Simulation summary

Zr2TiN3 (Immm), (103) surface
functional: DFT (r2SCAN)
work function Φ: 2.2 eV

O4TiZn2 (Pnma)
functional: DFT (r2SCAN)
magnetization M: 0.0 μ_B/atom

GePdSb (P2_1/c)
functional: r2SCAN+rVV10
calculated Eg: 0.0 eV

AgGaSe3Zn (Cm)
functional: DFT (r2SCAN)
magnetization M: 0.0 μ_B/atom

SrZrF6 (Cmme)
functional: DFT (r2SCAN)
E_form: -4.2 eV/atom

AgNbO3 (C2/m)
functional: DFT (r2SCAN)
mass density: 5.80 g cm⁻³
energy above the convex hull of competing phases: -19 meV per atom
E_coh per atom: 5.66 eV/atom
measured: AgNbO3 (phase not stated): density = 6.8 g/cm³ (theoretical (X-ray) density)

BaRu3Sn6 (Cmcm)
functional: DFT (r2SCAN)
modulus of rigidity: 36 GPa
Young's modulus of elasticity: 92 GPa

ScPd3Zn2 (Cmmm), neutral Pd vacancy
functional: DFT (r2SCAN)
total magnetic moment change ΔM upon vacancy formation: 0.00 μ_B

Mg24Y5 (I-43m)
functional: DFT (r2SCAN)
bulk modulus K: 42 GPa

BiSb3Te6 (R3m)
functional: hybrid DFT (HSE06)
calculated Eg: 0.6 eV
measured: BiSb3Te6 (alloy, R-3m): band gap = 0.17 eV (FTIR absorption edge)

(10-10) AgPd5Sn3 surface (P6_3/mcm)
functional: RPBE
work function Φ: 4.5 eV

ZrAsS (P4/nmm)
functional: r2SCAN+rVV10
mass density: 6.02 g cm⁻³
energy above the convex hull of competing phases: 123 meV per atom
E_coh per atom: 5.35 eV/atom
density of states at the Fermi level: 0.40 per eV per atom